MACE-MPA-0 (machine-learned potential) predicts that LaFeIn₂ intermetallic (space group Cmmm, #65) has a bulk modulus of 62 GPa.
MACE-MPA-0 (machine-learned potential) predicts that PdCoNi₆ intermetallic (space group P4/mmm, #123) has an energy of formation of 0.0 eV per atom.
PBEsol predicts that CaSnTi₂O₆ (calcium tin titanium oxide) (space group P4mm, #99) (remark: doubtful) has a hole mass (harmonic mean over directions) of 0.658 m_e.
rSCAN gives Ti4Si3Ge (space group P2/m) (+1.6% uniaxial strain along [001]) a density of states within about 0.2 eV of the Fermi level of 0.486 states/eV per atom.
HSE03 gives Ge1 N4 Si2 (space group R3m, #160) (-3% uniaxial strain along [0001]) a theoretical band gap of 3.4 eV.
PBE gives Fe₉Pt₂Pd intermetallic (space group P4/mmm, #123) (+4.5% biaxial strain in the (100) plane) a density of states within about 0.4 eV of the Fermi level of 0.975 states/eV per atom, a spin polarisation near the Fermi level of -57.42 %, a largest spin moment on one atom of 2.857 μB, an energy relative to the unstrained cell of -0.194 meV/atom and a mean in-plane stress, positive in tension of -0.108 GPa.
PBE+D3(BJ) gives Al5As2Sb3 (space group I-4m2) a lowest optical phonon at the zone centre (negative if imaginary) of 54.17 cm⁻¹.
PBE gives fluorite-type LuH₂ (space group Fm3̄m, #225) (+0.5% biaxial strain in the (111) plane) (remark: without LO-TO splitting) a top optical phonon of 1173 cm⁻¹. As measured, unstrained LuH2 (Fm-3m) has a highest zone-centre phonon of 1200 cm⁻¹ (powder, Raman spectroscopy).
TPSS predicts that ordered HgS₀.₅Te₀.₅ (space group R3m, #160) (-0.75% uniaxial strain along [11-20]) has a theoretical band gap of 0.0 eV.
PBE predicts that GaAl₂P₃ (gallium aluminum phosphide) (space group Cc, #9) (+1.2% biaxial strain in the (010) plane) has a longest distance from Ga to its first shell of neighbours of 2.411 Å and a strain normal to the (010) plane of -0.652 %.
r2SCAN predicts that Ti₃Mo₃Al₄ intermetallic (space group Amm2, #38) has a density of states within about 0.2 eV of the Fermi level of 0.367 states/eV per atom.
MACE-MPA-0+D3(BJ) (machine-learned potential) predicts that 1T-HfSe2 (space group P-3m1) (+3% biaxial strain in the (0001) plane, other dimensions held) has a lowest optical phonon at the zone centre (negative if imaginary) of 108.1 cm⁻¹.
GLLB-SC gives wurtzite GaP (space group P6₃mc, #186) (+0.8% biaxial strain in the (10-10) plane) a hole mass (harmonic mean over directions) of 0.275 m_e. Measurements on unstrained GaP (F-43m) find a hole mass of 0.67 m_e (300 K).
GFN1-xTB (tight binding) gives rutile TiO2 (space group P42/mnm) (at 7.5 GPa) a volume of 9 Å³ per atom. Experimentally, TiO2 (P42/mnm) at ambient pressure has a volume of 10.41 Å³/atom (diffraction).
rev-vdW-DF2 predicts that MoTi₃NbN₅ (molybdenum titanium niobium nitride) (space group I4mm, #107) has a density of states within about 0.2 eV of the Fermi level of 0.485 states/eV per atom.
vdW-DF-C09 predicts that FeNiB₂ (iron nickel boride) (space group I4̄m2, #119) (+3.6% biaxial strain in the (100) plane, other dimensions held) has a net moment of 0.3 μB per atom.
PBE+D3(BJ) gives Ga3Al4As7 (space group R3m) (R3m order with 43% unlike pairs) (remark: doubtful: it includes the strain energy of another functional's geometry) an energy relative to the R3m order with 29% unlike pairs of 0.530 meV/atom.
PBE predicts that wurtzite MgO (space group P63mc) (+0.8% uniaxial strain along [0001]) has a theoretical smallest direct gap of 3.069 eV. Experiment gives unstrained MgO (rock salt, Fm-3m) a band gap of 7.83 eV.
LDA predicts that K2TaVO6 (space group Amm2) has a mean electron mass of 0.73 electron masses.
PBEsol predicts that NbReSi (space group P-62m) has an energy of formation of -0.6 eV per atom.
rev-vdW-DF2 predicts that delta-MoN (space group P6₃mc, #186) has a density of states within about 0.4 eV of the Fermi level of 0.396 states/eV per atom.
PBE gives RuCoNi₂ intermetallic (space group F4̄3m, #216) a mean Fermi velocity of 1.789 10⁵ m/s and a largest spin moment on one atom of 1.981 μB.
LDA predicts that TaCrN2 (space group P3m1) (spins ferromagnetic) has a density of states within about 0.4 eV of the Fermi level of 0.578 states/eV per atom, a spin polarisation near the Fermi level of -10.85 % and a largest spin moment on one atom of 1.318 μB.
PET-OMat-S (machine-learned potential) predicts that Ba2 S6 Si1 V1 (space group P3̄m1, #164) has a volume of 23 Å³ per atom.